| formula | symmetry | case | theory | remark | result | measured |
|---|---|---|---|---|---|---|
| tetragonal GeSi4C5 | I-4 | - | HSEsol | - | computed band gap 2.26 eV | - |
| Nb2PtPd | P4/mmm | - | HSEsol+SOC | doubtful | avg. Fermi velocity v_F 6.216 10⁵ m/s | - |
| orthorhombic nickel zinc silicide (NiZnSi) | Imma | - | DFT (r2SCAN) | - | crystal density 6.109 g/cm3; average nearest-neighbor distance ⟨d_NN⟩ 2.382 Å; a-axis length 5.228 Å; cell length b 5.443 Å; c-axis lattice parameter 5.815 Å; ⟨d⟩ from the Si site to its 10 NNs 2.601 Å | - |
| Rh2PdZn3 | P4/mmm | -0.5% biaxial strain in the (100) plane | hybrid DFT (HSE06) | - | computed band gap 0.00 eV | - |
| MgMo2O4 | Fd-3m | - | DFT (LDA) | - | D(E) averaged from about 0.4 eV below to about 0.4 eV above E_F 0.473 states/eV per atom | - |
| Ti3Ir2NiSi3 | P-62m | - | DFT (r2SCAN) | - | atomic volume 13.8 Å3/atom | - |
| chalcopyrite copper gallium selenide | I-42d | - | DFT (r2SCAN) | - | atomic volume 21.8 Å3/atom | volume = 21.76 Å³/atom (293 K, diffraction) |
| BaSrHfNbO6 | F-43m | - | DFT (r2SCAN) | - | crystal density 7.093 g/cm3; average nearest-neighbor distance ⟨d_NN⟩ 2.209 Å; a-axis length 8.216 Å; ⟨d⟩ from the Hf site to its 6 NNs 2.080 Å | - |
| rhombohedral TeSeO6 | R-3 | -1.2% axial strain in the [0001] direction | GW (G₀W₀@HSE06) | - | computed smallest direct gap 3.464 eV | - |
| AgZr2Al | P4/mmm | - | PET-OMAD-S (machine-learned potential) | - | formation energy per atom -0.29 eV atom⁻¹ | - |
| monoclinic NbSe2Cl2 | C2/m | - | rVV10 | - | atomic volume 23.9 Å3/atom | NbSe2Cl2 (P-1): volume = 23.68 Å³/atom (diffraction) |
| B2 RhMn | - | - | DFT (PBEsol) | not the ground state | total magnetic moment per atom 0.00 μ_B/atom | - |
| cubic Ta-Ru-Pt compound TaRuPt4 | F-43m | - | DFT (LDA) | - | D(E) averaged from about 0.2 eV below to about 0.2 eV above E_F 0.860 states/eV per atom; electron spin polarization in an energy window around E_F 4.72 %; largest local magnetic moment (spin contribution) 0.772 Bohr magnetons | - |
| cubic Pd-Mg-Sn compound PdMgSn | F-43m | - | HSE03 | - | lowest zone-centre optic mode frequency (negative when imaginary) 150.6 cm⁻¹ | - |
| rhombohedral rubidium potassium beryllium phosphide (Rb2K2BeP2) | R-3m | - | DFT (r2SCAN) | - | formation energy per atom -0.50 eV atom⁻¹ | - |
| tetragonal Nb-W-Zn compound Nb2WZn | P4/mmm | - | DFT (r2SCAN) | - | atomic volume 16.5 Å3/atom | - |
| tetragonal strontium gold copper silicide (SrAuCuSi2) | I-4m2 | -0.8% axial strain in the [001] direction | DFT (r2SCAN) | - | atomic volume 18.5 Å3/atom | - |
| hexagonal strontium copper silicide (SrCuSi) | P6_3/mmc | - | PET-OMat-S (machine-learned potential) | - | lowest zone-centre optic mode frequency (negative when imaginary) 77.09 cm⁻¹ | - |
| orthorhombic Lu-Ni-Zn compound Lu2NiZn | Amm2 | - | DFT (PBEsol) | - | atomic volume 19.3 Å3/atom | - |
| β-AuTi3 | Pm-3n | - | HSE12s+SOC | - | computed band gap 0.00 eV | band gap = 0 eV (A15, a metal, no gap) |
| hexagonal ScTeH | P-6m2 | - | hybrid DFT (HSE06) | - | computed smallest direct gap 1.193 eV; hole effective mass (harmonic mean over directions) 0.137 m_e; shear modulus (VRH average) 59.57 GPa; VRH Young's modulus 144.1 GPa; c11 151.0 GPa; c12 48.46 GPa | - |
| monoclinic PbCl4 (lead(IV) chloride) | C2/c | under 1.5 GPa | rVV10 | - | computed smallest direct gap 1.078 eV | - |
| cubic zirconium iridium arsenide (ZrIrAs) | F-43m | in the TiIrAs lattice | HSE12s | - | computed smallest direct gap 2.346 eV | - |
| CeFeGe3 | I4mm | - | r2SCAN+rVV10 | doubtful: the average over energy may be far from the value at the Fermi level itself, and can even change the other way | D(E) averaged from about 0.2 eV below to about 0.2 eV above E_F 0.858 states/eV per atom | - |